compound; symmetry; case; method; remark; result; experiment
Sn2AsBr; Pmn21; biaxially strained by -1% in the (010) plane; LDA; doubtful: the gap is so narrow that the bands may be crossed or inverted; theoretical minimum direct band gap 0.667 eV; -
ordered W0.5Mo0.5; Cmmm; uniaxial strain ∥ [001]: +1.6%; EAM (force field); -; "strain energy 4.561 meV/atom; uniaxial tensile stress (negative in compression) 5.782 GPa"; -
Ga2NP; P3m1; -4.5% biaxial strain in the (0001) plane; PET-OMat-S (machine-learned potential); -; mean atomic volume 15 Å³/atom; -
NiO; P4/nmm; -; r2SCAN+rVV10; -; mean atomic volume 10 Å³/atom; NiO (Fm-3m): volume = 9.12 Å³/atom (diffraction)
Ti4VN5; R-3m; biaxially strained by +1.5% in the (11-20) plane; LDA; -; electronic density of states near the Fermi level (within about 0.2 eV) 0.479 states/eV per atom; -
KYS2; R-3m; -; PBEsol; -; "lowest zone-center optical phonon frequency (negative if imaginary) 106.7 cm^-1; average ε_∞ 5.012; static refractive index n(0) averaged over directions 2.239; n_e − n_o -0.298"; -
CoNi4Si10; Immm; -; PET-OMat-S (machine-learned potential); without LO-TO splitting; ω_max(Γ) 394 cm^-1; -
Ga3TeS2; -; sheet, uniaxially strained in-plane by +1.5%, normal to a shortest lattice vector; PBE; -; lateral strain ε_lat (in-plane) -0.333 %; -
CsCl-type TiRu; -; -; AM05; -; mean atomic volume 14 Å³/atom; volume = 14.42 Å³/atom (diffraction)
ordered HfS1.2Se0.8; P3m1; biaxially strained by -1% in the (0001) plane; PBE+D3(BJ); -; "strain energy 2.718 meV/atom; average in-plane normal stress (+ tensile, − compressive) -1.569 GPa"; -
SrCaRu2O6; Amm2; -; PBEsol; -; mean atomic volume 11 Å³/atom; -
MgSnS3; P1; -; MACE-MPA-0 (machine-learned potential); -; formation energy from the elements -0.7 eV/atom; -
Mg2Pb3S4Se; Imm2; (001)-plane biaxial strain: +3%, cell clamped out of plane; rev-vdW-DF2; -; orientationally averaged effective hole mass (harmonic average) 0.420 m_0; -
BeSe; Fm-3m; -; r2SCAN; -; "transverse elastic wave velocity in the polycrystal 3.753 km/s; Θ_D (elastic) 501.7 K"; -
ScV2N2Br; P-6m2; -; PET-OMat-S (machine-learned potential); -; formation energy from the elements -1.0 eV/atom; -
MgLu2S4; Fd-3m; +1.2% biaxial strain in the (001) plane; PBEsol; -; mean atomic volume 23 Å³/atom; unstrained MgLu2S4 (Fd-3m): volume = 23.44 Å³/atom (diffraction)
PbSe; Cmcm; -; r2SCAN; -; CBM effective mass 0.15 m_0; PbSe (Fm-3m): electron mass = 0.3 m_e (density-of-states)
ZnMnTe2; Pmmm; biaxially strained by +1.5% in the (010) plane; optB88-vdW; -; magnetic moment per atom 0.0 μ_B/atom; -
BN; -; sheet; PBE; -; theoretical band gap 4.6 eV; -
westerveldite (FeAs); -; biaxially strained by +3% in the (001) plane; PBEsol; doubtful; "electronic density of states near the Fermi level (within about 0.2 eV) 0.399 states/eV per atom; strain energy 20.24 meV/atom"; -
SbI3; P63; -; AM05; -; mean atomic volume 46 Å³/atom; SbI3 (R-3): volume = 42.20 Å³/atom (diffraction)
Pb2P2S7; C2; uniaxial strain ∥ [001]: +0.5%; mBJ; -; orientationally averaged effective hole mass (harmonic average) 1.440 m_0; -
ordered Ga0.5Al1.5S3; R-3; -; HSE06@PBE; -; theoretical band gap 2.2 eV; -
rock-salt LaSe; -; -; PBEsol+SOC; -; "electronic density of states near the Fermi level (within about 0.2 eV) 0.609 states/eV per atom; ⟨v_F⟩ 6.674 10⁵ m/s"; -